1. MgCN2 (space group R-3m): DFT-PBEsol (remark: without LO-TO splitting) highest zone-center phonon frequency 2145 cm⁻¹
2. cadmium telluride, uniaxial strain ε = +1.6% along [001]: PW91 (remark: without LO-TO splitting) highest zone-center phonon frequency 131 cm⁻¹ [expt.: unstrained CdTe (F-43m): highest zone-centre phonon 141 cm⁻¹ (Raman scattering)]
3. NiRuSi2 (space group P4/mmm), under 1.5 GPa pressure: PET-OMat-S (machine-learned potential) (remark: without LO-TO splitting) highest zone-center phonon frequency 439 cm⁻¹
4. Ag3Co (space group Cmmm): SevenNet-0 (machine-learned potential) (remark: without LO-TO splitting) highest zone-center phonon frequency 212 cm⁻¹
5. InScAsCl (space group R3m), at 4 GPa: r2SCAN+rVV10 (remark: without LO-TO splitting) highest zone-center phonon frequency 393 cm⁻¹
6. calcite-type sodium nitrate: PET-OMat-S (machine-learned potential) (remark: without LO-TO splitting) highest zone-center phonon frequency 1372 cm⁻¹ [expt.: NaNO3 (R-3c): highest zone-centre phonon 1384 cm⁻¹ (powder, film, micro-Raman)]
7. beta-silicon nitride, uniaxial strain ε = +1.5% along [0001]: DFT-PBE (remark: without LO-TO splitting) highest zone-center phonon frequency 1014 cm⁻¹ [expt.: unstrained Si3N4 (beta, P63/m): highest zone-centre phonon 1045 cm⁻¹ (ceramic, 300 K, micro-Raman)]
8. germanium (space group P63/mmc): PET-OMat-S (machine-learned potential) (remark: without LO-TO splitting) highest zone-center phonon frequency 103 cm⁻¹ [expt.: highest zone-centre phonon 299 cm⁻¹ (4-layer polytype, powder, Raman)]
9. CsCl-type MoTa, +1% (111) biaxial strain: vdW-DF-cx (remark: without LO-TO splitting) highest zone-center phonon frequency 231 cm⁻¹
10. L12 Ni3Pt (space group Pm-3m), at the lattice parameters of PtCu3: DFT-PBE (remark: without LO-TO splitting) highest zone-center phonon frequency 211 cm⁻¹
11. Ni4Pd4PtFe3 (space group Pmm2): MACE-MPA-0 (machine-learned potential) (remark: without LO-TO splitting) highest zone-center phonon frequency 243 cm⁻¹
12. CaZnO2 (space group P3m1): DFT-PBE (remark: without LO-TO splitting) highest zone-center phonon frequency 499 cm⁻¹